First-principles data

## α-calcium fluoride
DFT (LDA) results
theoretical electronic band gap: 7.1 eV
observed: band gap 12.5 eV

## MoSTe (space group P3m1, no. 156), (0001) biaxial strain, ε_∥ = +2.4%, ε_⊥ = 0
PBE+D3(BJ) results
theoretical electronic band gap: 0.0 eV

## ScYAlN3 (space group P3m1)
PBE0 results
theoretical electronic band gap: 2.0 eV

## C6Si5Ti (space group P3m1, no. 156), +0.5% uniaxial strain parallel to [11-20]
DFT-PBEsol results
theoretical electronic band gap: 0.9 eV

## AsGaInP (space group P3m1, no. 156), +3% (0001) biaxial strain
PBE0 results
theoretical electronic band gap: 1.0 eV

## ordered In0.25Ga0.75N (space group P3m1, no. 156)
GW (G₀W₀@PBE) results
theoretical electronic band gap: 1.5 eV
observed: In0.25Ga0.75N (alloy, P63mc): band gap 2.55 eV (film, 105 nm, 295 K, optical transmission)

## ZnTe (space group P63mc)
HSE06@PBE results
theoretical electronic band gap: 2.1 eV
observed: ZnTe (cubic, F-43m): band gap 2.26 eV (300 K)

## ordered Si0.5Ge0.5 (space group Cm, no. 8)
HSE06@PBE results
theoretical electronic band gap: 1.1 eV
observed: Si0.5Ge0.5 (alloy, amorphous): optical gap 1.45 eV (film, hydrogenated a-Si,Ge:H, about 50 at.% Ge, glow discharge, Tauc plot)

## Se6TeW, 2D sheet
DFT-PBE results
theoretical electronic band gap: 0.0 eV

## CMo2N2Nb (space group P3m1, no. 156), under +4.5% shear between [0001] and [11-20]
DFT-PBE results
theoretical electronic band gap: 0.0 eV

## GeSi2O6 (space group C222)
PBE0@PBE results
theoretical electronic band gap: 7.0 eV

## NbS5SeW2, 2D sheet
DFT (LDA) results
theoretical electronic band gap: 0.0 eV